Simulation summary

Calculations on MgBe2Se3 [Cc] with HSE06 yield a V/N of 20 Å3/atom.
Calculations on GaAl7Sb8 [Pmm2] with PBEsol yield a V/N of 29 Å3/atom.
Calculations on CoNi5 [P4/mmm] with EAM (force field) yield a V/N of 11 Å3/atom.
Calculations on LiBaP [P-6m2] with r2SCAN yield a V/N of 25 Å3/atom.
Calculations on SrV2O6 [C2/c] with PET-OMat-S (machine-learned potential) yield a V/N of 19 Å3/atom. Measurements on SrV2O6 (Pnma) find a volume of 12.49 Å³/atom (diffraction).
With PBEsol, we obtain for Tl2Te [Cmcm] a V/N of 35 Å3/atom. As measured, Tl2Te (C2/c) has a volume of 32.68 Å³/atom (293 K, diffraction).
Calculations on lithium niobate-type MgTiO3 with SG4 yield a V/N of 10 Å3/atom. In the lab, MgTiO3 (R-3) shows a volume of 10.26 Å³/atom (diffraction).
Calculations on Gd2Pd4SiGe3 [Amm2] with HSE06 yield a V/N of 18 Å3/atom.
With PBEsol, we obtain for BaRh2In [R-3m] a V/N of 25 Å3/atom.
With HSE12s+SOC, we obtain for HfZrIr2Sb2 [P-42m] a V/N of 21 Å3/atom.
Calculations on Pb2CN2Br2 [C2/m] with PBEsol yield a V/N of 23 Å3/atom.
With PBEsol, we obtain for Fe5Co3Pd2 [P4/mmm] a V/N of 12 Å3/atom.
Calculations on Ti3Rh3Pt3Cu2Pd [P-1] with r2SCAN yield a V/N of 14 Å3/atom.
With r2SCAN, we obtain for HfTi3V6Mo4 [Cm] a V/N of 15 Å3/atom.
Calculations on LaCuGa3 [Fmm2] with MACE-MPA-0 (machine-learned potential) yield a V/N of 20 Å3/atom. Experimentally, LaCuGa3 (I4mm) has a volume of 19.17 Å³/atom (293 K, diffraction).
Calculations on LaYCu2 [Fm-3m] with PET-OMat-S (machine-learned potential) yield a V/N of 23 Å3/atom.
With MACE-MPA-0 (machine-learned potential), we obtain for MnSn4Te4Se [I4] a V/N of 30 Å3/atom.
Calculations on A15 Nb3Ga with r2SCAN yield a V/N of 17 Å3/atom. Experimentally, Nb3Ga (Pm-3n) has a volume of 17.21 Å³/atom (diffraction).
Calculations on In2Al5GaSb2As6 [Fmm2] with PET-OMat-S (machine-learned potential) yield a V/N of 27 Å3/atom.
With r2SCAN, we obtain for B2CV6 [R-3] a V/N of 11 Å3/atom.
With PBEsol, we obtain for Al5Ga3Sb4As4 [Cm] a V/N of 26 Å3/atom.
Calculations on GdS2 [P21/c] with PET-OMat-S+D3(BJ) (machine-learned potential) yield a V/N of 20 Å3/atom.
With r2SCAN, we obtain for V2Au [C2/m] a V/N of 15 Å3/atom.
Calculations on LuBiO4 [P2/c] with r2SCAN yield a V/N of 13 Å3/atom.